Computed values

SG4 run on Ga₂LaNi₂Sc (P-3m1) finished: density of states within about 0.2 eV of the Fermi level = 0.897 states/eV per atom
optB88-vdW run on BaIrPtO6 (P312) finished: density of states within about 0.2 eV of the Fermi level = 0.562 states/eV per atom, spin polarisation near the Fermi level = -6.08 %, largest spin moment on one atom = 0.991 μB
HSE06 run on TaW4Mo4, (100) film, about 10 Å thick (on the ordered crystal's own axes), with Nb for the outermost Mo finished: theoretical band gap = 0.00 eV
HSE06 run on Au₇Cu₂ (P-62m) (remark: doubtful) finished: density of states within about 0.4 eV of the Fermi level = 0.241 states/eV per atom
PBEsol run on CuNi₃ (100) surface (Imm2), slab thickness = 7.4 Å finished: surface energy = 2.51 J/m2
HSE06 run on MgZn3Te4 (Amm2), Au substituting for Zn (site 2 of 2), 1 in 12 finished: theoretical widest gap near the Fermi level = 1.749 eV, theoretical gap between filled and empty levels = 0.000 eV; vs experimental value: undoped MgZn3Te4 (alloy, F-43m): band gap 2.4 eV (UV-vis-NIR transmittance)
vdW-DF3-opt1 run on Al₄NiPtRu₂ (110) surface (P4/mmm), slab thickness = 8.5 Å finished: theoretical band gap = 0.00 eV
HSE06+D3(BJ) run on Ti2Cl3Br3 (P-62m), neutral Ti vacancy, 24-atom cell, from the pure elements (remark: doubtful: it includes the strain energy of another functional's geometry) finished: formation energy = 3.54 eV
HISS run on Ba2Sr7, (10-11) film, about 10 Å thick ({811} on the underlying cubic axes), with Eu for the outermost Sr finished: net magnetic moment = 0.84 μB/atom
PBEsol run on Al₄CoGe₂Y₂ (001) surface (I4/mmm), slab thickness = 9.7 Å finished: theoretical band gap = 0.00 eV
r2SCAN run on RuRh4Al5 (P4/mmm) finished: density of states within about 0.2 eV of the Fermi level = 0.216 states/eV per atom
r2SCAN run on Cd₂Hg (001) surface (I4/mmm), slab thickness = 8.7 Å (remark: doubtful) finished: density of states within about 0.2 eV of the Fermi level = 0.296 states/eV per atom
SCAN run on GaI₅Na₄ (100) surface (C2/m), slab thickness = 6.6 Å finished: theoretical band gap = 2.95 eV
HSE06 run on Au2Cu3 (R-3m), neutral Cu vacancy, 35-atom cell finished: density of states within about 0.4 eV of the Fermi level = 0.234 states/eV per atom
TM run on PtSe₄Te (P-1), sheet, 1-layer slab finished: electron affinity = 4.57 eV
r2SCAN run on CrO₄Sc (Cmcm), vanadium on the chromium site, substitution level 1/6 finished: lattice constant a = 5.639 Å, lattice constant b = 8.373 Å, lattice constant c = 6.541 Å, mean distance from the doped site to its 4 nearest neighbours = 1.713 Å, change in volume per atom = -0.416 %
HSE06 run on AuBaMgZn (R3m), neutral magnesium vacancy defect (Vac_Mg), 32-site supercell finished: density of states within about 0.4 eV of the Fermi level = 0.491 states/eV per atom
r2SCAN run on Ca₂Rh₃Zn (R-3m), neutral zinc vacancy defect (Vac_Zn), pure-element reservoirs, 24-atom supercell finished: formation energy = 2.38 eV
HSE06 run on hcp Ru (P63/mmc), (10-11) surface, 8.2 Å film (remark: doubtful: it includes the strain energy of another functional's geometry) finished: surface energy = 3.35 J/m2
PBEsol run on CuSc₃ (Pnma) finished: formation energy = -0.14 eV/atom
SOGGA run on AlCu₃Ni₄ (Pmm2), mercury on the aluminum site (Hg_Al), substitution level 1/4 finished: density of states within about 0.4 eV of the Fermi level = 0.859 states/eV per atom
r2SCAN+rVV10 run on AgCu₅ (Cmmm) finished: density of states within about 0.4 eV of the Fermi level = 0.282 states/eV per atom
r2SCAN run on CaCuO₂ (Cmmm) finished: density of states within about 0.4 eV of the Fermi level = 0.177 states/eV per atom, shear modulus (Hill average) = 73.75 GPa, Young's modulus (Hill average) = 187.5 GPa, Poisson's ratio (Hill average) = 0.271, longitudinal speed of sound in a polycrystal = 6.967 km/s, transverse speed of sound in a polycrystal = 3.902 km/s
r2SCAN run on LiNi₂Si (110) surface (Fm-3m), slab thickness = 9.7 Å finished: work function = 4.04 eV